Simulation summary

We ran DFT (PBE) on Li3YBi2 (No. 164) and found that its calculated Eg is 0.0 eV.
When Cu at the Zn position in zinc silicon phosphide (No. 156) (dopant: Cu, 11.1%) is calculated with DFT (PBEsol), the lattice parameter a is 3.723 Å, the cell length c is 6.229 Å, the mean dopant-site bond length (CN = 4) is 2.216 Å and the ΔV/V (per-atom volumes) is -0.967 %.
When cobalt(II) titanate (No. 148) is calculated with DFT-LDA (remark: doubtful: it includes the strain energy of another functional's geometry), the heat of formation is -2.4 eV/atom. When it is measured, the formation enthalpy is -1208 kJ/mol (298 K, Kubaschewski's thermochemical tables).
When InGaAlAs3 (No. 44) is calculated with PET-OMAD-S+D3(BJ) (machine-learned potential), the G_VRH is 30.35 GPa, the modulus of elasticity (Hill average) is 78.99 GPa, the VRH Poisson's ratio is 0.301, the empirically predicted hardness HV is 4.583 GPa, the polycrystalline P-wave velocity is 4.585 km s⁻¹ and the transverse acoustic velocity vT in polycrystalline form is 2.445 km s⁻¹.
When a Li2Sn5(100) slab (No. 127) (5.1 Å thick) is calculated with DFT (PBEsol), the density of electronic states g(E) within roughly 0.2 eV on either side of the Fermi level is 0.430 states/eV per atom.
When the (010) surface of ZrRuSi2 (Pmc21) (14.1 Å film) is calculated with DFT (PBEsol), the average nearest-neighbour interatomic distance is 2.493 Å, the film thickness measured between the outermost atomic centers is 13.03 Å and the closest atom–atom distance is 2.414 Å.
When IrRhPt2O8 (No. 71) is calculated with optB86b-vdW (remark: doubtful: it includes the strain energy of another functional's geometry), the energy of mixing ΔE_mix (reference states: RhPtO4 and IrPtO4, both in space group Cmmm) is -6.377 meV atom⁻¹.
When an ordered Ta0.5Nb0.5N(11-20) slab (No. 187) (8.8 Å thick) is calculated with DFT-LDA, the average nearest-neighbour interatomic distance is 2.130 Å, the film thickness measured between the outermost atomic centers is 7.126 Å and the closest atom–atom distance is 2.026 Å.
We ran DFT (PBEsol) on Zr at the Ti position in D022 titanium trialuminide (No. 139) (substitution level 1/9) and found that its substitution energy E_sub is -0.1 eV.
We ran PBE+D3(BJ) on the (11-20) surface of CdHgTe2 (P3m1) (6.9 Å film) and found that its calculated Eg^dir is 1.794 eV.
When a Sn2CGe(11-20) slab (No. 160) (7.8 Å thick) is calculated with DFT-LDA, the ionisation energy is 4.3 eV.
We ran r2SCAN+SOC on Ti at the Ta position (site 2 of 2) in ZrTa4C5 (No. 12) (substitution level 1/12) and found that its density of electronic states g(E) within roughly 0.4 eV on either side of the Fermi level is 0.275 states/eV per atom.
We ran mBJ on rock salt lead(II) selenide and found that its calculated width of the largest electronic gap close to EF is 0.859 eV and its calculated energy of the lowest unoccupied state relative to the highest occupied state is 0.859 eV. Experiment gives PbSe (Fm-3m) a band gap of 0.28 eV (300 K).
When Li3GaAl2O6 (No. 12) is calculated with DFT (PBEsol), the lowest zone-center optical phonon frequency (negative if imaginary) is 185.0 cm^-1.
We ran DFT (PBEsol) on bcc iron and found that its density of electronic states g(E) within roughly 0.2 eV on either side of the Fermi level is 0.982 states/eV per atom, its average Fermi velocity is 3.920 10⁵ m/s, its spin polarization P close to the Fermi level is 45.81 % and its largest local spin magnetic moment μ_spin is 2.169 μ_B. As measured, it has an ordered moment of 2.22 μB (bcc, for Fe, polarised neutron diffraction).
We ran DFT (PBE) on an ordered Sn0.5Ge0.5O2(110) slab (No. 109) (4.7 Å thick) and found that its EA is 6.2 eV.